Simulation summary

MoIr<sub>8</sub> [I4/mmm]
functional: GGA-PBEsol
length of lattice vector a: 8.147 angstrom
unit-cell parameter c: 3.834 angstrom
crystal density: 21.32 g cm⁻³
mean NN distance: 2.682 angstrom

Ta<sub>2</sub>NiAs [P2<sub>1</sub>/m]
functional: r²SCAN
length of lattice vector a: 5.120 angstrom
lattice constant b: 3.580 angstrom
unit-cell parameter c: 7.051 angstrom
crystal density: 13.54 g cm⁻³
mean NN distance: 2.435 angstrom
β (conventional cell): 109.9 °

Mn3Pt [Pm-3n], spins parallel
functional: GGA-PBEsol
length of lattice vector a: 4.547 angstrom
crystal density: 12.71 g cm⁻³
mean NN distance: 2.341 angstrom

CaMn2P2 [I4/mmm], spins alternating (001) planes
functional: GGA-PBEsol
length of lattice vector a: 3.823 angstrom
unit-cell parameter c: 9.865 angstrom
crystal density: 4.880 g cm⁻³
mean NN distance: 2.380 angstrom

FeZn<sub>2</sub>Al<sub>6</sub> [P-62m], +0.5% biaxial strain parallel to (0001)
functional: r²SCAN
length of lattice vector a: 7.125 angstrom
unit-cell parameter c: 2.997 angstrom
crystal density: 4.392 g cm⁻³
mean NN distance: 2.528 angstrom
minimum first-shell coordination distance d<sub>min</sub> of Fe: 2.428 angstrom
maximum distance from Fe to its first-shell neighbors: 2.589 angstrom

SiBi4Te7 [P-3m1]
functional: r2SCAN+rVV10
length of lattice vector a: 4.341 angstrom
unit-cell parameter c: 24.44 angstrom
crystal density: 7.314 g cm⁻³
mean NN distance: 3.047 angstrom
minimum first-shell coordination distance d<sub>min</sub> of Bi: 3.055 angstrom
maximum distance from Bi to its first-shell neighbors: 3.272 angstrom

Mg<sub>2</sub>Hg<sub>3</sub>Zn<sub>2</sub>Te<sub>7</sub> [R3m], -1.5% biaxial strain parallel to (10-10)
functional: r²SCAN
length of lattice vector a: 4.562 angstrom
unit-cell parameter c: 76.84 angstrom
crystal density: 6.116 g cm⁻³
mean NN distance: 2.733 angstrom
minimum first-shell coordination distance d<sub>min</sub> of Zn: 2.644 angstrom
maximum distance from Zn to its first-shell neighbors: 2.740 angstrom

Na2CdSnCl6 [R3]
functional: GGA-PBEsol
length of lattice vector a: 6.932 angstrom
unit-cell parameter c: 18.56 angstrom
crystal density: 3.159 g cm⁻³
mean NN distance: 2.664 angstrom

RuAl<sub>2</sub> [I4/mmm], uniaxial strain ∥ [110]: +2%
functional: r²SCAN
length of lattice vector a: 3.150 angstrom
unit-cell parameter c: 8.382 angstrom
crystal density: 6.191 g cm⁻³
mean NN distance: 2.579 angstrom
minimum first-shell coordination distance d<sub>min</sub> of Ru: 2.579 angstrom
maximum distance from Ru to its first-shell neighbors: 3.150 angstrom
experiment: unstrained RuAl2 (Fddd): density 6.206 g/cm³ (X-ray)

MoRu<sub>5</sub> [Cmmm], -1% biaxial strain parallel to (001)
functional: r²SCAN
length of lattice vector a: 3.774 angstrom
lattice constant b: 11.40 angstrom
unit-cell parameter c: 3.853 angstrom
crystal density: 12.05 g cm⁻³
mean NN distance: 2.662 angstrom
minimum first-shell coordination distance d<sub>min</sub> of Ru: 2.643 angstrom

β-As<sub>2</sub>Te<sub>3</sub> [R-3m], uniaxial strain ∥ [0001]: +1.6%
functional: HSE06+D3
length of lattice vector a: 4.013 angstrom
unit-cell parameter c: 29.82 angstrom
crystal density: 6.380 g cm⁻³
mean NN distance: 2.833 angstrom
minimum first-shell coordination distance d<sub>min</sub> of Te: 2.802 angstrom
maximum distance from Te to its first-shell neighbors: 2.958 angstrom
experiment: unstrained As2Te3 (R-3m): a = 4.047, c = 29.492 Å (300 K, powder diffraction); unstrained As2Te3 (monoclinic, C2/m): density 6.25 g/cm³

C<sub>18</sub>H<sub>14</sub>O<sub>2</sub>Se<sub>2</sub> [P-1], +0.75% biaxial strain parallel to (010)
functional: r2SCAN+D3(BJ)
length of lattice vector a: 3.889 angstrom
lattice constant b: 10.02 angstrom
unit-cell parameter c: 10.87 angstrom
crystal density: 1.802 g cm⁻³
mean NN distance: 1.174 angstrom
minimum first-shell coordination distance d<sub>min</sub> of C: 1.083 angstrom

BaCa<sub>2</sub>MgSnSiO<sub>8</sub> [P3]
functional: r²SCAN
length of lattice vector a: 5.560 angstrom
unit-cell parameter c: 7.046 angstrom
crystal density: 4.546 g cm⁻³
mean NN distance: 1.936 angstrom

KNaAl2Ge2 [P4mm], at 8 GPa
functional: GGA-PBEsol
length of lattice vector a: 4.051 angstrom
unit-cell parameter c: 7.222 angstrom
crystal density: 3.661 g cm⁻³
mean NN distance: 2.710 angstrom
minimum first-shell coordination distance d<sub>min</sub> of Al: 2.546 angstrom
maximum distance from Al to its first-shell neighbors: 2.553 angstrom

famatinite (Cu<sub>3</sub>SbS<sub>4</sub>)
functional: r²SCAN
length of lattice vector a: 5.370 angstrom
unit-cell parameter c: 10.74 angstrom
crystal density: 4.724 g cm⁻³
mean NN distance: 2.307 angstrom
minimum first-shell coordination distance d<sub>min</sub> of Sb: 2.438 angstrom
maximum distance from Sb to its first-shell neighbors: 2.438 angstrom
experiment: a = 5.382 Å (tetragonal), density 4.57 g/cm³ (famatinite)

Pt2Si [I4/mmm], +1% uniaxial strain along [110]
functional: r²SCAN
length of lattice vector a: 3.962 angstrom
unit-cell parameter c: 5.932 angstrom
crystal density: 14.92 g cm⁻³
mean NN distance: 2.474 angstrom
minimum first-shell coordination distance d<sub>min</sub> of Si: 2.474 angstrom
maximum distance from Si to its first-shell neighbors: 2.474 angstrom
experiment: unstrained Pt2Si (I4/mmm): a = 3.933, c = 5.91 Å, density 16.268 g/cm³ (X-ray)

FeCu<sub>2</sub>Co<sub>2</sub>Pt<sub>4</sub> [Cm]
functional: r²SCAN
length of lattice vector a: 8.330 angstrom
lattice constant b: 3.795 angstrom
unit-cell parameter c: 7.977 angstrom
crystal density: 14.89 g cm⁻³
mean NN distance: 2.595 angstrom
β (conventional cell): 107.0 °

Rb<sub>2</sub>CuAgHfTe<sub>4</sub> [C222]
functional: HSE
length of lattice vector a: 6.535 angstrom
lattice constant b: 14.99 angstrom
unit-cell parameter c: 6.302 angstrom
crystal density: 5.548 g cm⁻³
mean NN distance: 2.950 angstrom
minimum first-shell coordination distance d<sub>min</sub> of Te: 2.670 angstrom

Rb<sub>2</sub>NbBr<sub>4</sub>I<sub>2</sub> [I4/mmm]
functional: r²SCAN
length of lattice vector a: 7.665 angstrom
unit-cell parameter c: 11.18 angstrom
crystal density: 4.235 g cm⁻³
mean NN distance: 2.905 angstrom

ordered ZrIrAl<sub>1.5</sub>Ga<sub>0.5</sub> [Cm], +2% biaxial strain parallel to (010)
functional: r²SCAN
length of lattice vector a: 9.913 angstrom
lattice constant b: 4.094 angstrom
unit-cell parameter c: 6.794 angstrom
crystal density: 8.643 g cm⁻³
mean NN distance: 2.604 angstrom
minimum first-shell coordination distance d<sub>min</sub> of Ga: 2.573 angstrom

IrCuZnGa [I-4m2]
functional: r²SCAN
length of lattice vector a: 3.821 angstrom
unit-cell parameter c: 7.305 angstrom
crystal density: 12.17 g cm⁻³
mean NN distance: 2.643 angstrom
minimum first-shell coordination distance d<sub>min</sub> of Zn: 2.643 angstrom
maximum distance from Zn to its first-shell neighbors: 2.702 angstrom

Sr<sub>4</sub>Hf<sub>3</sub>O<sub>10</sub> [I4/mmm], -0.5% biaxial strain parallel to (110)
functional: r²SCAN
length of lattice vector a: 4.096 angstrom
unit-cell parameter c: 28.95 angstrom
crystal density: 7.150 g cm⁻³
mean NN distance: 2.187 angstrom
minimum first-shell coordination distance d<sub>min</sub> of Hf: 2.047 angstrom
maximum distance from Hf to its first-shell neighbors: 2.069 angstrom

AuCuBr<sub>6</sub> [R-3]
functional: r²SCAN
length of lattice vector a: 6.570 angstrom
unit-cell parameter c: 17.25 angstrom
crystal density: 5.715 g cm⁻³
mean NN distance: 2.541 angstrom

C<sub>16</sub>H<sub>4</sub>F<sub>10</sub>N<sub>4</sub> [P-1], at a pressure of 1 GPa
functional: r2SCAN+D3(BJ)
length of lattice vector a: 4.740 angstrom
lattice constant b: 6.902 angstrom
unit-cell parameter c: 10.44 angstrom
crystal density: 2.165 g cm⁻³
mean NN distance: 1.280 angstrom
minimum first-shell coordination distance d<sub>min</sub> of H: 1.080 angstrom
experiment: C16H4F10N4 (P-1): a = 4.881, b = 7.116, c = 10.683 Å (single crystal, 100 K, single-crystal X-ray diffraction, on the paper's own axes)

Ti<sub>2</sub>RuNiBi<sub>2</sub> [I-42d], -0.8% biaxial strain parallel to (001)
functional: HSE
length of lattice vector a: 6.069 angstrom
unit-cell parameter c: 12.28 angstrom
crystal density: 9.893 g cm⁻³
mean NN distance: 2.587 angstrom
minimum first-shell coordination distance d<sub>min</sub> of Bi: 2.579 angstrom
maximum distance from Bi to its first-shell neighbors: 3.072 angstrom

Ge<sub>2</sub>S<sub>3</sub> [R-3]
functional: r2SCAN+rVV10
length of lattice vector a: 6.089 angstrom
unit-cell parameter c: 19.69 angstrom
crystal density: 3.805 g cm⁻³
mean NN distance: 2.401 angstrom

RbTlF2 [Amm2]
functional: HSE
length of lattice vector a: 3.947 angstrom
lattice constant b: 3.865 angstrom
unit-cell parameter c: 12.88 angstrom
crystal density: 5.543 g cm⁻³
mean NN distance: 2.569 angstrom

YInCu<sub>2</sub>Te<sub>4</sub> [P2/m]
functional: r²SCAN
length of lattice vector a: 7.087 angstrom
lattice constant b: 4.312 angstrom
unit-cell parameter c: 7.409 angstrom
crystal density: 6.196 g cm⁻³
mean NN distance: 2.684 angstrom
β (conventional cell): 95.32 °

Na4BaAs2 [R-3m]
functional: HSE
length of lattice vector a: 5.000 angstrom
unit-cell parameter c: 26.20 angstrom
crystal density: 3.330 g cm⁻³
mean NN distance: 3.022 angstrom
minimum first-shell coordination distance d<sub>min</sub> of Ba: 3.562 angstrom
maximum distance from Ba to its first-shell neighbors: 3.662 angstrom

Ni3N [P6322], +0.5% uniaxial strain along [1-100]
functional: r²SCAN
length of lattice vector a: 4.587 angstrom
unit-cell parameter c: 4.234 angstrom
crystal density: 8.209 g cm⁻³
mean NN distance: 1.864 angstrom
minimum first-shell coordination distance d<sub>min</sub> of Ni: 1.863 angstrom
maximum distance from Ni to its first-shell neighbors: 1.867 angstrom
experiment: Ni3N (hexagonal, P6322): a = 4.62, c = 4.3 Å (recovered from 20 GPa and 2000 K, electron diffraction); unstrained Ni3N (hexagonal, P6322): density 7.66 g/cm³

W<sub>3</sub>ZrS<sub>6</sub>Te<sub>2</sub> [Imm2], uniaxial strain ∥ [001]: +1%
functional: r2SCAN+D3(BJ)
length of lattice vector a: 3.331 angstrom
lattice constant b: 25.89 angstrom
unit-cell parameter c: 5.865 angstrom
crystal density: 7.162 g cm⁻³
mean NN distance: 2.480 angstrom
minimum first-shell coordination distance d<sub>min</sub> of Te: 2.729 angstrom

Ag8Ni [I4/mmm]
functional: r²SCAN
length of lattice vector a: 8.612 angstrom
unit-cell parameter c: 4.000 angstrom
crystal density: 10.32 g cm⁻³
mean NN distance: 2.807 angstrom
minimum first-shell coordination distance d<sub>min</sub> of Ag: 2.787 angstrom
maximum distance from Ag to its first-shell neighbors: 2.956 angstrom